Calculated properties

HSE06 predicts that Mg₃Nb₂O₈ (magnesium niobium oxide) in C2/m has a calculated Eg^dir of 4.32 eV.
HSE06 predicts that Ca₂NdTaO₆ (calcium neodymium tantalum oxide) in Pc (remark: 4f levels left out) has a calculated Eg^dir of 6.13 eV.
HSE06 gives melilite-type Ba₂ZnGe₂O₇ a calculated Eg^dir of 5.16 eV and a calculated band gap in the presence of spin-orbit coupling of 5.04 eV.
HSE06 gives CaTe3O8 in C2/c a calculated Eg^dir of 3.77 eV and a calculated band gap in the presence of spin-orbit coupling of 3.65 eV.
HSE06 gives Rb5CuO2S in P4/mmm a calculated Eg^dir of 2.38 eV.
r2SCAN+rVV10 predicts that spinel ZnSc₂O₄ has a calculated Eg^dir of 3.65 eV.
HSE06 predicts that Pm₂Se₃ (promethium selenide) in Pnma (remark: 4f levels left out) has a calculated Eg^dir of 0.93 eV and a calculated band gap in the presence of spin-orbit coupling of 0.86 eV.
r2SCANh predicts that monoclinic In₂Ge₂O₇ has a calculated Eg^dir of 3.72 eV, a mass density of 5.72 g/cm3 and an energy relative to the most stable decomposition products of -9 meV per atom. Experimentally, it has a band gap of 4.43 eV.
HSE06 gives spinel ZnRh₂O₄ a calculated Eg^dir of 2.92 eV and a calculated band gap in the presence of spin-orbit coupling of 2.94 eV. Measurements on it find a band gap of 2.2 eV (spinel, approximate value).
HSE06 predicts that cubic KClO₄ in F4̄3m has a calculated Eg^dir of 7.22 eV. When KClO4 (Pnma) is measured, the band gap is 6.0 eV (approximate value).
HSE06 gives MgHgCd2S4 in I-42m a calculated Eg^dir of 2.21 eV.
HSE06 predicts that Cd₂BeTe₃ (cadmium beryllium telluride) in Cmc2₁ has a calculated Eg^dir of 2.26 eV, a calculated band gap in the presence of spin-orbit coupling of 1.96 eV, a mass density of 5.64 g/cm3 and an energy relative to the most stable decomposition products of 22 meV per atom.
r2SCAN gives Tl₂Ti₄O₉ (thallium titanium oxide) in C2/m a calculated Eg^dir of 3.26 eV.
r2SCAN gives InSbO₄ in P2/c a calculated Eg^dir of 1.96 eV.
HSE06 gives Mg₃N₂ (magnesium nitride) in Pn3̄m a calculated Eg^dir of 2.40 eV. As measured, Mg3N2 (Ia-3) has a band gap of 2.8 eV.
HSE06 predicts that orthopyroxene LiScGe₂O₆ has a calculated Eg^dir of 5.72 eV.
HSE06 predicts that Na₂Ca₃I₈ (sodium calcium iodide) in C2/m has a calculated Eg^dir of 4.95 eV, a mass density of 3.54 g/cm3 and an energy relative to the most stable decomposition products of 20 meV per atom.
HSE06 predicts that ZnRe₂O₈ (zinc rhenium oxide) in P3̄m1 has a calculated Eg^dir of 5.51 eV.
HSE06 predicts that Na₂Sn₄O₉ (sodium tin oxide) in P3̄c1 has a calculated Eg^dir of 3.53 eV.
HSE06 predicts that KTiNbO5 in Pnma has a calculated Eg^dir of 4.60 eV and a calculated band gap in the presence of spin-orbit coupling of 4.47 eV. When it is measured, the band gap is 3.6 eV (powder).
HSE06 predicts that In₄Te₃ (indium telluride) in Pnnm has a calculated Eg^dir of 0.52 eV. Measurements on In4Te3 (Pnnm) find a band gap of 0.48 eV.
HSE06 predicts that AlGeO₃ in P3̄1m has a calculated Eg^dir of 5.04 eV.
HSE06 predicts that LaY₃S₆ (lanthanum yttrium sulfide) in P2₁/m has a calculated Eg^dir of 1.84 eV.
HSE06 gives ZnSb2F8 in P21/c a calculated Eg^dir of 5.81 eV and a calculated band gap in the presence of spin-orbit coupling of 5.60 eV.